DFT results

Q: What does DFT (PBEsol) give for LaYB6C6 (R3m)?
A: The volume is 9.7 Å³ per atom.

Q: What does r2SCAN meta-GGA give for a neutral Zn-on-V antisite in ZnV2O6 (C2) (36-atom cell, from the pure elements) (remark: doubtful: it includes the strain energy of another functional's geometry)?
A: The formation energy is 9.48 eV.

Q: What does DFT (PBEsol) give for Ta3Pb (Pm-3n)?
A: The formation energy is 0.24 eV per atom.

Task: estimate the PBE+D3 result for the (010) surface of BaSeS (Cc) (4.8 Å film).
Answer: calculated band gap 1.73 eV

Q: What does DFT (PBEsol) give for the (010) surface of ZrTiSi2 (Pmc21) (10.3 Å film)?
A: The mean distance to the nearest neighbour is 2.508 Å, the distance between the film's outermost nuclei is 9.259 Å and the shortest distance between two atoms is 2.375 Å.

Task: estimate the DFT (PBEsol) result for the (100) SnSi2Ge3 surface (I-4m2) (8.1 Å film with H-terminated surfaces).
Answer: electron affinity 3.56 eV

Task: estimate the PET-OMat-S (machine-learned potential) result for Hf_Nb in Ta2NbSi6 (C222) (1-in-4 replacement).
Answer: substitution energy 0.39 eV

Task: estimate the AM05 result for luzonite-type In0.25Ga0.75P (P-43m).
Answer: volume 21.8 Å³ per atom

Task: estimate the PBE+D3(BJ) result for SnO (Pmn21).
Answer: formation energy -1.28 eV per atom
When SnO (P4/nmm) is measured, the formation enthalpy is -285.8 kJ/mol (298 K, Barin thermochemical tables).

Task: estimate the r2SCAN meta-GGA result for rock-salt AgCl (remark: doubtful: it includes the strain energy of another functional's geometry).
Answer: formation energy -0.62 eV per atom
Experimentally, it has a formation enthalpy of -127.07 kJ/mol (298.15 K).

Q: What does LDA+U give for Al_Ti in Na2TiMoO6 (R3) (1-in-4 replacement)?
A: The calculated widest gap near the Fermi level is 1.643 eV and the calculated gap between filled and empty levels is 0.000 eV.

Task: estimate the PET-OMat-S (machine-learned potential) result for rock-salt TbN.
Answer: formation energy -1.73 eV per atom
Experiment gives it a formation enthalpy of -350 kJ/mol (powder, 298 K, oxide melt solution calorimetry).

Q: What does DFT (PBEsol) give for a film, in (010) orientation, of TiPtSi2 (≈9-Å-thick layer with the outermost Si substituted by Al, indices in the ordered crystal's lattice basis)?
A: The work function is 4.58 eV.

Q: What does DFT (PBEsol) give for the (11-20) VNbC2 surface (P-6m2) (7.6 Å thick film)?
A: The density of states within about 0.2 eV of the Fermi level is 0.737 states/eV per atom.

Q: What does PBEsol0 give for Zn_Al in AlCl3 (C2/m) (doped with 12.5% zinc and biaxially strained by -1.5% in the (001) plane) (remark: doubtful: the k-mesh, or the interpolation on it, may be too coarse)?
A: The calculated widest gap near the Fermi level is 6.173 eV and the calculated gap between filled and empty levels is 0.000 eV.

Q: What does DFT (PBEsol) give for the (110) Hf2MnCo surface (P4/mmm) (8.8 Å thick film) (remark: doubtful)?
A: The surface energy is 2.46 J/m².

Q: What does HSEsol give for Al4AsP3 (P-43m)?
A: The calculated band gap is 1.90 eV.

Task: estimate the DFT (PBEsol) result for alpha-LiGaO2 (R-3m).
Answer: lattice constant a 2.916 Å, lattice constant c 14.43 Å, density 5.094 g/cm³, mean distance to the nearest neighbour 2.038 Å and shortest distance between two atoms 2.004 Å
When it is measured, a = 2.911, c = 14.47 Å (α, trigonal). When LiGaO2 (orthorhombic, Pna21) is measured, the density is 4.175 g/cm³.

Task: estimate the MS2 result for a neutral Si-on-C antisite (next to 2 C and 2 Si) in C3Si (P-4m2) (under +1% of biaxial strain in the (001) plane, 32-atom cell, Si-rich) (remark: doubtful: it includes the strain energy of another functional's geometry).
Answer: formation energy 3.67 eV

Task: estimate the DFT (PBE) result for the (110) RuRhGa2 surface (Fm-3m) (6.3 Å thick film).
Answer: work function 4.52 eV

Task: estimate the PBE0@PBE result for the (001) surface of SrI2 (Pnma) (8.5 Å film).
Answer: calculated smallest direct gap 4.049 eV

Q: What does DFT (PBE) give for the (010) surface of CoFe (Cmmm) (8.1 Å film)?
A: The magnetic moment is 2.25 μB per atom.

Task: estimate the optB86b-vdW result for a nanosheet of HfSeTe (P3m1) (3L).
Answer: cleavage energy 0.39 J/m²

Task: estimate the r2SCAN meta-GGA result for Al_In^{×} in InGaAl2O6 (R3) (40-site supercell, all Δμ = 0 relative to the elemental phases) (remark: doubtful: it includes the strain energy of another functional's geometry).
Answer: formation energy -3.47 eV

Task: estimate the DFT-LDA result for a nanosheet of PbCdTe2 (R3m) (2L) (remark: doubtful).
Answer: ionization energy 5.06 eV

Q: What does DFT (PBEsol) give for Li_Ag in AgMg2GaS4 (Pmn21) (1-in-4 replacement)?
A: The calculated widest gap near the Fermi level is 2.314 eV and the calculated gap between filled and empty levels is 2.314 eV.

Q: What does r2SCAN meta-GGA give for a sheet of CrSiTe3 (R-3) (1 layer) (remark: doubtful: it includes the strain energy of another functional's geometry)?
A: The formation energy is -0.32 eV per atom.

Q: What does HSE06@PBE give for the (11-20) surface of GaAl2As3 (P3m1) (8.0 Å film)?
A: The ionization energy is 5.63 eV.

Task: estimate the DFT-LDA result for a nanosheet of ordered GaTe0.5Se0.5 (remark: doubtful).
Answer: electron affinity 4.22 eV

Q: What does r2SCAN meta-GGA give for the (001) CoNiSi2 surface (P21) (8.8 Å thick film)?
A: The work function is 4.75 eV.

Q: What does EAM (force field) give for the (11-20) hexagonal close-packed Ni surface (7.5 Å thick film)?
A: The surface energy is 2.03 J/m².
Experimentally, Ni (Fm-3m) has a mean surface energy of 2.385 J/m² (high temperature, printed temperature unit doubtful).

Task: estimate the DFT (PBEsol) result for LaY3Ta2Nb2O16 (C2).
Answer: volume 12.4 Å³ per atom